First-principles data

Experimentally, unstrained In6S7 (P21/m) has a volume of 22.86 Å³/atom (diffraction). At the PET-OMat-S (machine-learned potential) level, In6S7 in P21/m (-0.75% biaxial strain in the (010) plane) shows a volume of 24 Å³/atom.
According to CHGNet 0.3.0 (machine-learned potential), Tl2FeFCl3 in Immm (remark: not the ground state; without LO-TO splitting) has a highest zone-center phonon frequency of 369 cm-1.
At the HISS level, Ca1 Ge2 Rh3 in P6/mmm (-2% uniaxial strain along [0001]) shows an energy relative to the unstrained cell of 4.312 meV/atom and a uniaxial stress, positive in tension of -4.338 GPa.
At the HSE06@PBE level, Mo1 O12 W3 in Pmm2 shows a calculated band gap of 2.0 eV.